First-principles data

1. W2MoReSe8 (space group P3m1, #156), -2.25% (10-10) biaxial strain, out-of-plane dimension fixed: PBE+D3(BJ) mean distance to the nearest neighbour 2.515 Å, shortest distance from Re to its first shell of neighbours 2.514 Å, longest distance from Re to its first shell of neighbours 2.529 Å
2. Na2HfVO4 (space group P4/mmm, #123): GGA-PBEsol energy of formation -2.17 eV per atom
3. ScGaN2 (space group P4/mmm, #123): GGA-PBEsol volume 10.5 Å³ per atom
4. Al2PAs (space group R3m, #160): GGA-PBEsol mean electron mass 0.31 electron masses
5. L11 NiCu, P = 2 GPa: DFT-LDA density of states at the Fermi level 0.762 states/eV per atom, mean Fermi velocity 3.950 10⁵ m/s
6. HfZr2SnTe8 (space group Cm, #8): r2SCAN+D3(BJ) mean distance from the Te site to its 3 nearest neighbours 2.915 Å
7. Ruddlesden-Popper dibarium stannate, +3% biaxial strain parallel to (001): GGA-PBEsol lowest optical phonon at the zone centre (negative if imaginary) 78.80 cm⁻¹
8. CdZn5O6 (space group P3m1, #156), P = 8 GPa: DFT-LDA (remark: doubtful: the gap is so narrow that the bands may be crossed or inverted) calculated band gap 0.12 eV
9. high cristobalite (silicon dioxide): PET-OMAD-S+D3(BJ) (machine-learned potential) volume 17.0 Å³ per atom [observed: volume 15.04 Å³/atom (diffraction)]
10. SmPd2Ga2 (space group I4/mmm): GGA-PBE net moment 1.20 μB per atom
11. Pb2GeSn (space group Pmm2): rSCAN (remark: doubtful: it includes the strain energy of another functional's geometry) energy of formation 0.17 eV per atom
12. Mn2Fe3Pt4Ni3 (space group Amm2, #38), under uniaxial strain of -1.5% in the [001] direction: GGA-PBE density of states within about 0.4 eV of the Fermi level 1.017 states/eV per atom, spin polarisation near the Fermi level -32.76 %, largest spin moment on one atom 3.327 μB, energy relative to the unstrained cell 2.075 meV/atom, uniaxial stress, positive in tension -3.391 GPa
13. chromite (FeCr2O4), +1% biaxial strain parallel to (001): r2SCAN+rVV10 net moment 0.29 μB per atom [observed: unstrained FeCr2O4 (Fd-3m): saturation moment per atom 0.1143 μB (powder)]
14. YSc2AlN4 (space group Fmmm, #69): WC (remark: doubtful: the gap is so narrow that the bands may be inverted) hole mass (harmonic mean over directions) 0.300 m_e
15. GaAl3N4 (space group P-43m, #215), -2% biaxial strain parallel to (001): HSE06@PBE calculated smallest direct gap 4.576 eV [observed: Al0.75Ga0.25N (alloy, wurtzite, P63mc): band gap 5.25 eV (film, 300 K, deep-UV photoluminescence)]
16. SnGe3Se4 (space group Cmmm, #65): SevenNet-0 (machine-learned potential) energy of formation -0.25 eV per atom